r2SCAN meta-GGA run on orthorhombic TaThN3 (space group Pnma), (1 2 1) facet finished: specific surface energy = 1.54 J/m²
r2SCAN meta-GGA run on cubic Th3YAs4 (space group Pm-3m) finished: average volume per atom = 26.7 Å3/atom
r²SCAN with independent particles and HSE06's gap run on triclinic Al7Ge8SbO28 (space group P1), gap: HSE06, wavelength: 589, thickness: 500 finished: polarization-dependent absorption edge shift = 0.05 eV, linear absorption coefficient at a wavelength of 589 nm = 0.00 per μm, theoretical maximum solar cell efficiency for a film 500 nm thick = 0.0 %, ion-clamped dielectric constant within the independent-particle approximation (IPA) = 3.06, νd = 45.1
DFT (PBEsol) run on rhombohedral Cu4BaAs2 (space group R-3m), (11-26) facet finished: specific surface energy = 0.84 J/m²
r2SCAN meta-GGA run on hexagonal Al3Nb5C (space group P63/mcm) finished: modulus of rigidity (G) = 117 GPa, Young's modulus = 286 GPa
r2SCAN meta-GGA run on orthorhombic Zn2NCl (space group Pna21) finished: average volume per atom = 16.9 Å3/atom
r2SCAN meta-GGA run on MgZnGe (space group Pnma) finished: net magnetization = 0.00 Bohr magnetons per atom
HSE06 hybrid DFT run on monoclinic HfTeSe4 (space group P2/m) finished: computed E_gap = 1.22 eV
r2SCAN meta-GGA run on orthorhombic AuPd (space group Pmma), (1 0 0) facet finished: WF = 5.29 eV
r2SCAN meta-GGA run on pyrochlore Sn2La2O7, (2 1 1) facet (remark: may be polar) finished: specific surface energy = 1.77 J/m²
r2SCAN meta-GGA run on rhombohedral AlRh2Fe2 (space group R-3m) finished: ΔHf = -0.46 eV atom⁻¹
HSE06 hybrid DFT run on triclinic Sn3Hf12AgO32 (space group P1) finished: computed E_gap = 1.67 eV
DFT (PBEsol) run on tetragonal SnNbZr (space group I4/mmm), (0 0 1) facet finished: WF = 3.72 eV
r2SCAN meta-GGA run on monoclinic CdMg2Te3 (space group Cc), neutral missing Te atom (v_Te), Te-rich limit finished: defect formation enthalpy ΔHf = 3.22 eV
r²SCAN+rVV10 run on BaSrZnWO6 (space group F-43m) finished: energy separation to the next conduction band at the CBM = 1.03 eV, minimum VB1–VB2 splitting over states near the VBM = 0.00 eV, lowest hole effective mass in any crystal direction = 0.86 mₑ, hole effective mass in the heaviest direction = 0.86 mₑ, depth of the highest opposite-spin valence state below the valence band maximum = 0.00 eV, vertical energy spacing from the valence band edge to the next band below = 0.00 eV
HSE06 hybrid DFT run on orthorhombic SnCaN2 (space group Pna21) finished: computed minimum direct band gap = 2.53 eV, computed electronic band gap Eg with SOC included = 2.53 eV, density = 4.72 g/cc, ΔE vs. competing phases = -24 meV/atom [experimental value: SnCaN2 (R-3m): band gap 2.3 eV (UV-vis diffuse reflectance)]
r2SCAN meta-GGA run on delta-AlLiO2 finished: depth of the in-gap state of the self-trapped hole = 1.91 eV, STH binding energy = 0.609 eV
HSE06 hybrid DFT run on rhombohedral Bi3SbSe6 (space group R-3m) (remark: without spin-orbit coupling) finished: computed E_gap = 0.61 eV
r²SCAN+rVV10 run on tetragonal ZnYAsO (space group P4/nmm), (1 0 2) facet finished: specific surface energy = 0.92 J/m²
HSEsol run on orthorhombic In32PoSe32S15 (space group Imm2) finished: ΔHf = -0.60 eV atom⁻¹
r2SCAN meta-GGA run on Ba2LuO4 (space group I4/mmm) finished: equilibrium crystal shape (ECS) elongation = 1, flatness of the minimum-surface-energy crystal shape = 1.45, average surface energy γ_avg of the Wulff particle = 0.636 J/m², energy of formation of a 5 nm nanocrystal = -2.890 eV atom⁻¹
r²SCAN+rVV10 run on cubic ordered Mg0.75Zn0.25S (space group P-43m) finished: ΔHf = -1.47 eV atom⁻¹
r2SCAN meta-GGA run on hexagonal Au2U (space group P6/mmm) finished: formation energy of the most stable exchange antisite pair = 3.11 eV
an optimally tuned hybrid with spin-orbit coupling run on SrGa2O4 (space group P21/c) finished: computed E_gap = 6.13 eV [experimental value: SrGa2O4 (phase not stated): optical gap 4.7 eV (optical absorption)]